Simulation summary

Compound; Space group; System; Functional; Bulk modulus B_0 [GPa]; experiment
Fe12BP5; P-62m, No. 189; -; r²SCAN; 216; -
Gd3In5O12; Ia-3d, No. 230; -; r²SCAN; 141; -
antifluorite Rh2As; -; -; r²SCAN; 211; -
TiWN2; P4_1, No. 76; -; r²SCAN; 355; -
Y2VO5; P2_12_12_1, No. 19; -; r²SCAN+U; 157; -
LaAlO3; R-3, No. 148; -; r²SCAN; 148; LaAlO3 (R-3c): bulk modulus 195.8 GPa (average of Carpenter et al.'s measured elastic constants)
Os2TaAl; P-3m1, No. 164; -; r²SCAN; 284; -
Al3CrO6; R-3, No. 148; -; r²SCAN+U; 250; -
Hf4ZrC5; I4/m, No. 87; -; r²SCAN; 243; -
ZrTi3Mo2Fe12; P-62m, No. 189; -; r²SCAN; 155; -
Zr6Ta2NbC2N7; R3m, No. 160; -; r²SCAN; 281; -
Cu20Zn3Be7O40; P3m1, No. 156; -; r²SCAN; 193; -
Ba2Hg6Sc3CrRu4O24; R-3, No. 148; -; r²SCAN+rVV10; 185; -
Al3BC3; Pnma, No. 62; -; r²SCAN; 159; Al3BC3 (phase not stated): bulk modulus 123 GPa (ceramic)
rock-salt SrSe; Fm-3m; no spin; r²SCAN; 45; SrSe (Fm-3m): bulk modulus 45.2 GPa (powder)
AgSnTe2; Pmmn, No. 59; -; r²SCAN+rVV10; 59; -
MgTi3O6; R-3, No. 148; -; r²SCAN+U; 154; -
Cu5O4; C2/m; -; r²SCAN+U; 128; -
Fe8Sn; R-3, No. 148; -; r²SCAN; 158; -
Co2CrGe; Fm-3m; -; r²SCAN+rVV10; 229; -
CrRhPt2; P4/mmm, No. 123; -; r²SCAN; 237; -
M'-GdTaO4; -; -; r²SCAN; 159; -
Mn14CoGe; Pm-3m, No. 221; -; r²SCAN; 84; -
Fe3Sc5O12; P-6m2, No. 187; -; r²SCAN; 187; -
Tl2RaGeTe4; P21/c; -; r²SCAN; 14; -
Lu3Sc3V6Ge5Si; Imm2, No. 44; -; r²SCAN; 95; -
LiAlW2N4; Pnnm; -; r²SCAN; 288; -
FeO; P4_2/mmc, No. 131; -; r²SCAN+U; 143; FeO (wüstite, Fm-3m): bulk modulus 150 GPa (298 K, DAC XRD compression)
Co2Pd3Be4; I4/mmm, No. 139; -; r²SCAN; 178; -
FeNi3; P6_3/mmc, No. 194; -; r²SCAN; 212; -
high-temperature clinoenstatite (MgSiO3); C2/c; -; r²SCAN; 120; bulk modulus 104 GPa (clinoenstatite HP-C2/c, high-pressure phase)
Ba2Sb; I4/mmm; -; r²SCAN+rVV10; 26; -